Simulation summary

ordered Cd0.5Zn0.5F2 [Cmmm, orthorhombic], pressurized to 6 GPa by DFT (PBEsol) (remark: without LO-TO splitting) → highest phonon wavenumber at q = 0 (without LO–TO splitting) 531 cm-1
indium monoselenide (InSe), free-standing 2D crystal by DFT (PBEsol) (remark: without LO-TO splitting) → highest phonon wavenumber at q = 0 (without LO–TO splitting) 226 cm-1
AlInZn3O6 [R3m, rhombohedral] by DFT (PBEsol) (remark: without LO-TO splitting) → highest phonon wavenumber at q = 0 (without LO–TO splitting) 672 cm-1
NiFe4 [Fmmm, orthorhombic] by EAM (force field) (remark: without LO-TO splitting) → highest phonon wavenumber at q = 0 (without LO–TO splitting) 302 cm-1
rock-salt lead selenide by r2SCAN meta-GGA (remark: without LO-TO splitting) → highest phonon wavenumber at q = 0 (without LO–TO splitting) 32 cm-1; vs observed: zone-centre TO phonon 44 cm⁻¹ (NaCl type, 77 K)
Ni2MgO3 [P-3m1, trigonal], (0001)-plane biaxial strain: -1% by rigid-ion Morse (force field) (remark: without LO-TO splitting) → highest phonon wavenumber at q = 0 (without LO–TO splitting) 725 cm-1
TlScSe2 [R-3m, rhombohedral] by r2SCAN meta-GGA (remark: without LO-TO splitting) → highest phonon wavenumber at q = 0 (without LO–TO splitting) 265 cm-1
Sb2Se2Te, free-standing 2D crystal, in-plane εxx = εyy = +3% by SevenNet-0 (machine-learned potential) (remark: without LO-TO splitting) → highest phonon wavenumber at q = 0 (without LO–TO splitting) 160 cm-1
GeZr3O8 [Pmm2, orthorhombic] by SevenNet-0 (machine-learned potential) (remark: without LO-TO splitting) → highest phonon wavenumber at q = 0 (without LO–TO splitting) 796 cm-1
ordered Sn0.25Si0.75C [P-43m, cubic] by r2SCAN meta-GGA (remark: without LO-TO splitting) → highest phonon wavenumber at q = 0 (without LO–TO splitting) 808 cm-1
ordered W0.5Mo0.5O2 [P-3m1, trigonal] by PBE+D3(BJ) (remark: without LO-TO splitting) → highest phonon wavenumber at q = 0 (without LO–TO splitting) 726 cm-1
wurtzite copper(I) chloride [P63mc, hexagonal], uniaxial strain ε = -1.6% along [1-100] by GFN1-xTB (tight binding) (remark: without LO-TO splitting) → highest phonon wavenumber at q = 0 (without LO–TO splitting) 257 cm-1; vs observed: unstrained CuCl (F-43m): highest zone-centre phonon 166 cm⁻¹ (4.2 K, inelastic neutron scattering)
GeSb2O6 [R3, rhombohedral] by SevenNet-l3i5 (machine-learned potential) (remark: without LO-TO splitting) → highest phonon wavenumber at q = 0 (without LO–TO splitting) 677 cm-1
Ge3Si5 [Cmm2], at 6 GPa by DFT (PBE) (remark: without LO-TO splitting) → highest phonon wavenumber at q = 0 (without LO–TO splitting) 511 cm-1
α-quartz SiO2 [P3221], +1% biaxial strain in the (0001) plane by PET-OMAD-S (machine-learned potential) (remark: without LO-TO splitting) → highest phonon wavenumber at q = 0 (without LO–TO splitting) 1126 cm-1; vs observed: unstrained SiO2 (P3221): highest zone-centre phonon 1157 cm⁻¹ (1.5 K, infrared reflectivity fit)
PtMnAs [P42/mmc, tetragonal] by MACE-MPA-0 (machine-learned potential) (remark: without LO-TO splitting) → highest phonon wavenumber at q = 0 (without LO–TO splitting) 230 cm-1
K3Cl2Br [P-3m1] by PBE+D3(BJ) (remark: without LO-TO splitting) → highest phonon wavenumber at q = 0 (without LO–TO splitting) 130 cm-1
NbAuNa2O4 [P-6m2, hexagonal] by MACE-MPA-0 (machine-learned potential) (remark: without LO-TO splitting) → highest phonon wavenumber at q = 0 (without LO–TO splitting) 791 cm-1
PbSi2N4 [Pm] by GFN1-xTB (tight binding) (remark: without LO-TO splitting) → highest phonon wavenumber at q = 0 (without LO–TO splitting) 860 cm-1
ordered Ge0.875Si0.125 [Amm2, orthorhombic], [001]–[100] shear strain: +4.5% by GFN1-xTB (tight binding) (remark: without LO-TO splitting) → highest phonon wavenumber at q = 0 (without LO–TO splitting) 321 cm-1
wurtzite zinc sulfide [P63mc, hexagonal], uniaxial strain ε = +0.75% along [0001] by PET-OMat-S+D3(BJ) (machine-learned potential) (remark: without LO-TO splitting) → highest phonon wavenumber at q = 0 (without LO–TO splitting) 333 cm-1; vs observed: unstrained ZnS (F-43m): highest zone-centre phonon 276.9 cm⁻¹ (inelastic neutron scattering at room temperature)
rock-salt vanadium carbide by DFT (PBE) (remark: without LO-TO splitting) → highest phonon wavenumber at q = 0 (without LO–TO splitting) 541 cm-1
ZrGeSi2O8 [P3m1, trigonal] by rigid-ion Morse (force field) (remark: without LO-TO splitting) → highest phonon wavenumber at q = 0 (without LO–TO splitting) 1161 cm-1
Ga4NP3 [P-4m2, tetragonal] by DFT (PBE) (remark: without LO-TO splitting) → highest phonon wavenumber at q = 0 (without LO–TO splitting) 455 cm-1
GaAlNP [P3m1], at 6 GPa by PET-OMat-S (machine-learned potential) (remark: without LO-TO splitting) → highest phonon wavenumber at q = 0 (without LO–TO splitting) 713 cm-1
Zn3Cu3OS5 [P3m1, trigonal] by DFT-LDA (remark: without LO-TO splitting) → highest phonon wavenumber at q = 0 (without LO–TO splitting) 670 cm-1
HfCaSc2O6 [R3, rhombohedral] by SevenNet-l3i5 (machine-learned potential) (remark: without LO-TO splitting) → highest phonon wavenumber at q = 0 (without LO–TO splitting) 632 cm-1
ordered In0.75Ga0.25N [Pm, monoclinic], [010]–[100] shear strain: +2.4% by CHGNet 0.3.0 (machine-learned potential) (remark: without LO-TO splitting) → highest phonon wavenumber at q = 0 (without LO–TO splitting) 511 cm-1
AgHoTe2 [I41/amd, tetragonal] by MACE-MPA-0 (machine-learned potential) (remark: without LO-TO splitting) → highest phonon wavenumber at q = 0 (without LO–TO splitting) 129 cm-1
ordered Al0.75In0.25As [P-43m, cubic] by r2SCAN+D4 (remark: without LO-TO splitting) → highest phonon wavenumber at q = 0 (without LO–TO splitting) 372 cm-1
gallium-I, (100)-plane biaxial strain: +0.5% by SevenNet-0 (machine-learned potential) (remark: doubtful: it relaxed to a cell whose proportions differ from the given one's by over 8%; without LO-TO splitting) → highest phonon wavenumber at q = 0 (without LO–TO splitting) 182 cm-1; vs observed: unstrained Ga (Cmce): highest zone-centre phonon 246 cm⁻¹ (Raman scattering)
Ag3NO4 [P-43n, cubic] by DFT (PBEsol) (remark: without LO-TO splitting) → highest phonon wavenumber at q = 0 (without LO–TO splitting) 810 cm-1